Computed values

According to GGA-PBE, Ti2HfCN2 (P3m1) has a lattice parameter along the a axis of 3.112 Å and a length of lattice vector c of 7.560 Å.
According to r²SCAN, Ti substituting for Ga (site 1 of 2) in Ga2InP3 (P3m1) (1 in 8) has a lattice parameter along the a axis of 3.978 Å, a length of lattice vector c of 9.741 Å, a doped-site bond distance d_avg, averaged over the 4 nearest neighbours of 2.438 Å and a volume change per atom of 1.226 %.
At the GGA-PBEsol level, cubic CaScPt₄ (F4̄3m) shows a lattice parameter along the a axis of 7.512 Å.
At the GGA-PBEsol level, orthorhombic Ag₂CuSn (Pmn2₁) shows a lattice parameter along the a axis of 4.623 Å, a b lattice parameter of 4.986 Å, a length of lattice vector c of 5.823 Å, a density ρ of 9.849 g cm⁻³, a nearest-neighbor distance averaged over all atoms of 2.808 Å and a minimum interatomic distance of 2.797 Å.
At the r²SCAN level, Ga substituting for Ge in Si7Ge (P-43m) (1 in 4) shows a lattice parameter along the a axis of 5.466 Å, a doped-site bond distance d_avg, averaged over the 4 nearest neighbours of 2.385 Å and a volume change per atom of 0.070 %.
At the GGA-PBE level, a thin film exposing the (0001) face of ScCd₃ (ca. 7 Å thick) shows a lattice parameter along the a axis of 6.409 Å, a nearest-neighbor distance averaged over all atoms of 3.082 Å and a height difference Δz between the highest and lowest atoms of 5.072 Å.
At the DFT-LDA level, Ti_{Ta} in rhombohedral VTaC₂ (R3̄m) (1 in every 7 substituted) shows a lattice parameter along the a axis of 3.018 Å, a length of lattice vector c of 14.64 Å, a doped-site bond distance d_avg, averaged over the 6 nearest neighbours of 2.145 Å and a volume change per atom of -0.823 %.
At the r²SCAN level, orthorhombic FeCo₂NiB₄ (Amm2) shows a lattice parameter along the a axis of 5.991 Å, a b lattice parameter of 2.873 Å and a length of lattice vector c of 7.214 Å.
According to GGA-PBE, Al_{Si} in cubic MoCoSi (F4̄3m) (25% Al substitution) has a lattice parameter along the a axis of 5.566 Å, a doped-site bond distance d_avg, averaged over the 4 nearest neighbours of 2.470 Å and a volume change per atom of 1.105 %.
According to GGA-PBE, Si2CGe (Pmn21) has a lattice parameter along the a axis of 3.342 Å, a b lattice parameter of 6.398 Å, a length of lattice vector c of 5.622 Å, a density ρ of 3.890 g cm⁻³, a nearest-neighbor distance averaged over all atoms of 2.038 Å and a minimum interatomic distance of 1.925 Å.
At the GGA-PBEsol level, monoclinic ordered Ta₀.₅Nb₀.₅Al₃ (C2/m) shows a lattice parameter along the a axis of 9.353 Å, a b lattice parameter of 3.828 Å and a length of lattice vector c of 7.649 Å.
At the r²SCAN level, LiHS (Pmc21) shows a lattice parameter along the a axis of 6.089 Å, a b lattice parameter of 3.921 Å and a length of lattice vector c of 7.835 Å. In experiments on it, a = 6.149, b = 3.938, c = 7.834 Å (diffraction, on the paper's own axes).
According to rev-vdW-DF2, trigonal cobalt(II) iodide (P3̄m1) has a lattice parameter along the a axis of 3.848 Å, a length of lattice vector c of 6.246 Å, a density ρ of 6.484 g cm⁻³, a nearest-neighbor distance averaged over all atoms of 2.652 Å and an avg. interlayer spacing of 6.246 Å. In experiments on CoI2 (P-3m1), a = 3.97, c = 6.66 Å (CdI2 type (C6)) and the density is 5.68 g/cm³ (288 to 298 K).
According to PBE+D3(BJ), As_{Se} (next to 3 Nb) in hexagonal NbMoSe₄ (P6̄m2) (6.25% As substitution) has a lattice parameter along the a axis of 3.363 Å, a length of lattice vector c of 12.14 Å, a doped-site bond distance d_avg, averaged over the 3 nearest neighbours of 2.580 Å and a volume change per atom of -1.129 %.
According to GGA-PBEsol, Ge_{Bi} in rhombohedral LaBiO₃ (R3c) (1 in every 6 substituted) has a lattice parameter along the a axis of 6.215 Å, a length of lattice vector c of 14.48 Å, a doped-site bond distance d_avg, averaged over the 6 nearest neighbours of 2.209 Å and a volume change per atom of -2.971 %.
According to r²SCAN, Cu substituting for Pt in Pt (Fm-3m) (1 in 27) has a lattice parameter along the a axis of 3.930 Å, a doped-site bond distance d_avg, averaged over the 12 nearest neighbours of 2.743 Å and a volume change per atom of -0.778 %.
At the r²SCAN level, monoclinic ordered Sc₀.₅In₀.₂₅Al₀.₂₅N (Cm) shows a lattice parameter along the a axis of 10.45 Å, a b lattice parameter of 3.146 Å, a length of lattice vector c of 5.430 Å and a β angle of the conventional unit cell of 99.58 deg.
According to GGA-PBEsol, 9R Li (R-3m) has a lattice parameter along the a axis of 3.048 Å, a length of lattice vector c of 22.45 Å, a density ρ of 0.574 g cm⁻³, a nearest-neighbor distance averaged over all atoms of 3.048 Å and a minimum interatomic distance of 3.048 Å. In the lab, Li (R-3m) shows a = 3.101, c = 22.765 Å (9-layer polytype, polycrystal, 20 K, neutron powder diffraction by Berliner et al.). In the lab, Li (Im-3m) shows a density of 0.534 g/cm³ (at STP).
At the GGA-PBE level, beta-zinc pyrophosphate shows a lattice parameter along the a axis of 6.675 Å, a b lattice parameter of 8.390 Å, a length of lattice vector c of 4.568 Å, a density ρ of 4.100 g cm⁻³, a nearest-neighbor distance averaged over all atoms of 1.633 Å and a β angle of the conventional unit cell of 105.2 deg. When Zn2P2O7 (α, C2/c) is measured, the density is 4.13 g/cm³ (single crystal, X-ray density, X-ray diffraction).
According to r²SCAN, O_{N} (site 4 of 4) in monoclinic ordered MgGe₀.₅Si₀.₅N₂ (Pc) (1 in every 16 substituted) has a lattice parameter along the a axis of 5.116 Å, a b lattice parameter of 6.559 Å, a length of lattice vector c of 5.377 Å, a doped-site bond distance d_avg, averaged over the 4 nearest neighbours of 2.005 Å and a volume change per atom of 1.203 %.
At the GGA-PBEsol level, trigonal lanthanum yttrium oxide (P3m1) shows a lattice parameter along the a axis of 3.782 Å and a length of lattice vector c of 5.918 Å.
At the GGA-PBEsol level, NbC (F-43m) shows a lattice parameter along the a axis of 4.798 Å.
According to GGA-PBE, Sn substituting for In in InVO4 (Cmcm) (25% Sn) has a lattice parameter along the a axis of 5.840 Å, a b lattice parameter of 8.674 Å, a length of lattice vector c of 6.766 Å, a doped-site bond distance d_avg, averaged over the 6 nearest neighbours of 2.189 Å and a volume change per atom of 0.657 %.
According to GGA-PBEsol, Mg_{Li} (site 1 of 3) in orthorhombic Li₄MoCrO₈ (Amm2) (1 in every 8 substituted) has a lattice parameter along the a axis of 6.323 Å, a b lattice parameter of 5.845 Å, a length of lattice vector c of 8.556 Å, a doped-site bond distance d_avg, averaged over the 4 nearest neighbours of 2.014 Å and a volume change per atom of 1.349 %.